Computed values

B5P2AsBi2 (space group C2, monoclinic) / r2SCAN / lowest ω_opt(Γ) (< 0 if imaginary): 120.9 cm-1 / one-third of the trace of the high-frequency dielectric tensor: 11.91 / long-wavelength refractive index n_∞ averaged over polarisation directions: 3.451
InAl4P3As2 (space group Imm2), -2.4% biaxial strain in the (001) plane / GFN1-xTB (tight binding) / strain energy: 7.479 meV/atom / average in-plane normal stress (+ tensile, − compressive): -2.316 GPa
SnIn4O8 (space group C2/m, monoclinic), ε_[001] = -1.6%, uniaxial / r2SCAN+rVV10 / volume: 13.8 A^3/atom
Ga3Fe4 (space group I4/mmm, tetragonal) / HSE06 / formation energy from the elements: -0.06 eV per atom
ZrCo2P2 (space group P-3m1), +3% uniaxial strain along [11-20], other dimensions held / PBEsol+DMFT / computed VBM–CBM gap: 0.00 eV
KVBrCl5 (space group Imm2) / PBEsol / volume: 28.0 A^3/atom
PGaO2S (space group P4mm, tetragonal) / MGGAC / computed lowest direct bandgap: 1.883 eV
TaLu2KO6 (space group C2/m, monoclinic) / HSE06 / formation energy from the elements: -3.15 eV per atom
Ca3PdAl3Ge2 (space group P-62m) / r2SCAN+SOC (remark: doubtful) / average DOS within approximately ±0.2 eV of the Fermi level: 0.392 states/eV per atom
niobium metal, ε_[001] = +0.75%, uniaxial / BLYP / average DOS within approximately ±0.2 eV of the Fermi level: 1.695 states/eV per atom / average v_F: 5.119 10⁵ m/s / isotropically averaged Drude plasma energy: 8.852 eV / bare in-plane plasma frequency ω_p,ab: 8.880 eV / c-axis Drude plasma frequency: 8.798 eV / direction-averaged ρλ: 4.002 10⁻¹⁶ Ω m² [observed: unstrained Nb (Im-3m): plasma energy 7.21 eV (from infrared Drude fit, optical), plasma energy 7.91 eV (from infrared Drude fit, optical), product of resistivity and mean free path 3.72 10⁻¹⁶ Ω m² (the material constant of Mayadas et al.)]
AlZn2Ag3 (space group Cmmm, orthorhombic) / HSE06 / incompressibility: 97 GPa
Sn4CGe3 (space group Amm2, orthorhombic) / r2SCAN / volume: 25.8 A^3/atom
Ga2SbBi (space group I-42d) / PET-OMAD-S (machine-learned potential) (remark: without LO-TO splitting) / highest-frequency Γ mode without LO–TO splitting: 205 cm-1
sodium gallate (space group R-3m, rhombohedral), under biaxial strain of +2% in the (0001) plane / HSE06 / computed VBM–CBM gap: 4.72 eV
AgNa2RbO2 (space group Pnnm, orthorhombic) / HSE06 / formation energy from the elements: -0.96 eV per atom
BaPO3 (space group R3m) / LDA (remark: doubtful: it includes the strain energy of another functional's geometry) / formation energy from the elements: -2.54 eV per atom
BaSrZn2SiAl (space group P3m1, trigonal) / PET-MAD-S 1.6 (machine-learned potential) / formation energy from the elements: -0.35 eV per atom
MoZnS4 (space group P2/c, monoclinic) / PET-MAD-S 1.6 (machine-learned potential) (remark: without LO-TO splitting) / highest-frequency Γ mode without LO–TO splitting: 452 cm-1
Cu4Sn (space group I4/m), +0.8% biaxial strain in the (001) plane / HSE06 / computed VBM–CBM gap: 0.00 eV
Hf3Ti5In2 (space group C2) / PET-OMAD-S (machine-learned potential) / speed of sound (shear waves, polycrystal): 1.519 km/s / Debye temperature Θ_D from the average sound velocity: 191.8 K
CdRh2Al (space group Fm-3m) / PET-OMAD-S (machine-learned potential) / volume: 14.6 A^3/atom
MgSrBa2S4 (space group Cmmm, orthorhombic) / PBEsol / formation energy from the elements: -1.83 eV per atom
Na2H2ClF3 (space group Pm, monoclinic), +4.5% biaxial strain parallel to (001), zero out-of-plane strain / r2SCAN / lowest ω_opt(Γ) (< 0 if imaginary): 63.50 cm-1
Sr3SiO (space group Imma) / HSE06 / a-axis lattice constant: 7.102 Å / length of lattice vector b: 10.07 Å / c: 7.139 Å / crystallographic density D_x: 3.993 g/cm^3 / avg. NN distance r_NN: 2.667 Å / average distance between Si and its 12 nearest neighbours: 3.569 Å
RuGa2 (space group Fddd), at 4.5 GPa / HSE06 / a-axis lattice constant: 4.685 Å / length of lattice vector b: 8.085 Å / c: 8.631 Å / crystallographic density D_x: 9.773 g/cm^3 / avg. NN distance r_NN: 2.540 Å / shortest Ru–neighbor distance in the first coordination shell: 2.540 Å [observed: RuGa2 (orthorhombic TiSi2 type, Fddd): a = 8.19, c = 8.712 Å (ceramic, powder XRD, on the paper's own axes)]
IrRu3Sc2 (space group R-3m, rhombohedral) / PBEsol / average DOS within approximately ±0.4 eV of the Fermi level: 0.967 states/eV per atom
Co4MnY (space group F-43m, cubic) / PBEsol+DMFT / computed VBM–CBM gap: 0.00 eV
Pb2SrS3 (space group P-3m1) / PBEsol (remark: doubtful) / one-third of the trace of the high-frequency dielectric tensor: 9.396 / long-wavelength refractive index n_∞ averaged over polarisation directions: 3.065
Zn4Y3LaCa4 (space group Cm, monoclinic) / optB88-vdW (remark: doubtful: it includes the strain energy of another functional's geometry) / mixing energy relative to CaLaZn and CaYZn in the I4mm structure: 6.039 meV/atom
Ga4Ni3CoGe4 (space group I-42m, tetragonal), ε_[110] = -2.4%, uniaxial / r2SCAN / volume: 14.2 A^3/atom
copper indium diselenide (space group P-4m2, tetragonal) / r2SCAN / a-axis lattice constant: 4.126 Å / c: 5.777 Å / crystallographic density D_x: 5.678 g/cm^3 / avg. NN distance r_NN: 2.474 Å / shortest Se–neighbor distance in the first coordination shell: 2.425 Å / longest center-to-vertex distance in the Se coordination polyhedron: 2.619 Å [observed: CuInSe2 (chalcopyrite, I-42d): density 5.77 g/cm³]
Pb2SnSiAs4 (space group I-4) / BEEF-vdW / volume: 29.1 A^3/atom